Computed values

Formula; Space group; Case; Functional; Remark; Result; experiment
LiTiNO; Pmmn; -; SevenNet-l3i5+D3(BJ) (machine-learned potential); -; "Voigt–Reuss–Hill shear modulus 97.47 GPa; VRH-averaged elastic modulus E 240.3 GPa; Poisson's ratio (Hill) 0.233; polycrystalline longitudinal sound velocity 8.425 km s⁻¹; polycrystalline transverse sound velocity 4.971 km s⁻¹; elastic Debye temperature θ_D 790.5 K"; -
TaCu2Al; P4mm; -; PBEsol; -; "orientation-averaged ρλ product 11.40 10⁻¹⁶ Ω m²; (ρλ)_ab 10.91 10⁻¹⁶ Ω m²; ρ_0λ along c 12.54 10⁻¹⁶ Ω m²; Poisson's ratio (Hill) 0.320; polycrystalline longitudinal sound velocity 5.035 km s⁻¹; polycrystalline transverse sound velocity 2.593 km s⁻¹"; -
GaB2P2Sb; P3m1; -; PET-OMat-S (machine-learned potential); without LO-TO splitting; top zone-centre optical mode 710 cm⁻¹; -
CN4Si2; Aea2; -1.2% uniaxial strain along [100]; HSE06; -; "longest N–neighbour distance in the first coordination sphere 1.724 Å; average transverse strain 0.190 %"; -
AuI2In; C2/m; -; r2SCAN; -; V/N 40.3 Å3/atom; -
Pb5SnS2Te4; Pm; -3.6% biaxial strain in the (100) plane, other dimensions held; r2SCAN; without LO-TO splitting; top zone-centre optical mode 195 cm⁻¹; -
löllingite (iron diarsenide); -; at 8 GPa; WC; -; calculated VBM–CBM gap 0.28 eV; FeAs2 (Pnnm) at ambient pressure: band gap 0.22 eV
Na2CoO2; R-3m; -; r2SCAN+rVV10; doubtful: it includes the strain energy of another functional's geometry; enthalpy of formation -1.17 eV atom⁻¹; -
alpha-magnesium sesquicarbide; -; -3.6% biaxial strain in the (001) plane; LDA; -; "strain energy E_s 19.56 meV/atom; average in-plane normal stress (+ tensile, − compressive) -6.965 GPa"; -
GaSe2Y3; Immm; +2% biaxial strain in the (001) plane; r2SCAN; without LO-TO splitting; top zone-centre optical mode 203 cm⁻¹; -
RhSbSe; P213; -; r2SCAN+SOC; -; enthalpy of formation -0.63 eV atom⁻¹; -
CdFHO; Pmn21; -; r2SCAN; -; enthalpy of formation -1.69 eV atom⁻¹; -
chalcopyrite CuGaSe2; I-42d; -; optB88-vdW; -; V/N 23.2 Å3/atom; volume 21.76 Å³/atom (293 K, diffraction)
Al2TaTi3W6; Imm2; -; r2SCAN; -; mean Al–neighbor distance (14 nearest neighbors) 2.936 Å; -
Al2GeZr; I4/mmm; -; PBEsol; -; "orientation-averaged ρλ product 13.79 10⁻¹⁶ Ω m²; (ρλ)_ab 15.47 10⁻¹⁶ Ω m²; ρ_0λ along c 11.34 10⁻¹⁶ Ω m²; Poisson's ratio (Hill) 0.232; polycrystalline longitudinal sound velocity 6.311 km s⁻¹; polycrystalline transverse sound velocity 3.728 km s⁻¹"; -
ClLi4N; R-3m; +0.5% biaxial strain in the (0001) plane; rev-vdW-DF2; -; V/N 13.0 Å3/atom; -
Al3AsInSb3; Cm; at 3 GPa; HSE06; -; calculated lowest direct band-gap energy E_dir 1.131 eV; -
HgS2Zn; R3m; -; r2SCAN; -; lowest optical-branch frequency at the BZ center (negative for an imaginary mode) 18.19 cm⁻¹; -
InRu2Y3; P4/mmm; -1% biaxial strain in the (110) plane; WC; -; calculated VBM–CBM gap 0.00 eV; -
Mn3SnAs; P-4m2; -; LDA; -; magnetic moment 0.00 Bohr magnetons per atom; -
ClF3H2Na2; Pm; +4.5% biaxial strain in the (001) plane, other dimensions held; HSE06; without LO-TO splitting; top zone-centre optical mode 2619 cm⁻¹; -
AuGa2La; R-3m; +1.5% biaxial strain in the (0001) plane; PBEsol; -; "density of electronic states g(E) within roughly 0.2 eV on either side of the Fermi level 0.469 states/eV per atom; average Fermi velocity 5.305 10⁵ m/s; strain energy E_s 4.720 meV/atom; average in-plane normal stress (+ tensile, − compressive) 2.406 GPa"; -
AgAuLaMg; R3m; -; PBEsol; -; enthalpy of formation -0.51 eV atom⁻¹; -
Cr10CuMn; C2/m; -; r2SCAN; doubtful; magnetic moment 0.33 Bohr magnetons per atom; -
AlNaSeSnTe3; P1; -; r2SCAN; -; V/N 35.5 Å3/atom; -
ZrTi4VN6; R3; -; r2SCAN; -; "e-ph resistivity at 300 K (I ∥ ab) 77.07 μΩ cm; ρ_c (phonon-limited, 300 K) 27.03 μΩ cm; electron-phonon coupling constant λ 0.477; average distance an electron travels between collisions at 300 K 4.010 nm"; -
sulfur mononitride; P21/c; at 3 GPa; HSE06+BSE; doubtful: a label or description may not fit the structure that was computed; lowest direct exciton binding energy 0.769 eV; -
CN2Nb3; Cm; -; r2SCAN; -; calculated VBM–CBM gap 0.00 eV; -
AlIn3Ti6Zn2; I4mm; -; r2SCAN+SOC; -; density of electronic states g(E) within roughly 0.4 eV on either side of the Fermi level 0.833 states/eV per atom; -
HfNSc2; Immm; -; r2SCAN; -; lowest optical-branch frequency at the BZ center (negative for an imaginary mode) 161.1 cm⁻¹; -
CoFe6Ni3; Amm2; -; PBEsol; -; V/N 10.8 Å3/atom; -
ZrNb; P4/nmm; -; vdW-DF-cx; -; "density of electronic states g(E) within roughly 0.2 eV on either side of the Fermi level 1.441 states/eV per atom; average Fermi velocity 3.900 10⁵ m/s"; -